Computed values

compound & space group & system & method & remark & result & expt. \\
\hline
orthorhombic silicon disulfide & - & - & RS-DDH & - & optical constant k at λ = 589 nm 0.000 & - \\
Ru$_{2}$PO$_{5}$ & I4$_{1}$/amd, tetragonal & - & GGA-PBEsol & - & DOS within ~0.4 eV of E$_{F}$ 0.199 states/eV per atom & - \\
AgPS2 & P4mm & - & MACE-MPA-0 (machine-learned potential) & without LO-TO splitting & highest phonon wavenumber at q = 0 (without LO–TO splitting) 463 cm⁻¹ & - \\
La4PdO7 & C2/m & -0.5% uniaxial strain along [001] & HSE06 & - & longest Pd–neighbour distance in the first coordination sphere 2.025 Å; ⟨ε$_{⊥}$⟩ 0.128 % & - \\
Mg2Zn4Se5Te & Cm & -1% biaxial strain in the (100) plane & r²SCAN & - & effective mass of electrons 0.15 m₀ & - \\
C20H20F6O4PS12 & P-1 & at 6 GPa & r2SCAN+D3(BJ) & - & atomic volume 9 A^3/atom & C20H20F6O4PS12 (P-1) at ambient pressure: volume = 12.20 Å³/atom (293 K, diffraction) \\
Rb2TiClBr5 & I4mm & - & r²SCAN & - & formation energy from the elements -1.9 eV atom⁻¹ & - \\
W$_{3}$Ni$_{4}$ & I4/mmm, tetragonal & - & OFR2 & doubtful: it includes the strain energy of another functional's geometry & formation energy from the elements 0.0 eV atom⁻¹ & - \\
scandium oxyiodide (ScOI) & C2/m, monoclinic & -3% isotropic strain within the (100) plane & LDA & - & effective mass of electrons 1.48 m₀ & - \\
K$_{2}$SrBe$_{2}$F$_{8}$ & R$\bar{3}$m, rhombohedral & - & r²SCAN & - & atomic volume 13 A^3/atom & - \\
CePt & Cmcm, orthorhombic & uniaxial [100] strain of +1.2% & GGA-PBEsol & - & DOS within ~0.2 eV of E$_{F}$ 3.130 states/eV per atom; Fermi-surface average of v$_{F}$ 1.250 10⁵ m/s; spin polarization near the Fermi level 48.06 %; maximum local spin moment 0.356 Bohr magnetons; strain energy per atom 0.715 meV atom⁻¹; longitudinal stress in uniaxial tension (+) or compression (−) 0.776 GPa & - \\
V$_{9}$Re$_{4}$ & R$\bar{3}$m, rhombohedral & - & PET-OMat-S (machine-learned potential) & - & B$_{0}$ 231 GPa & - \\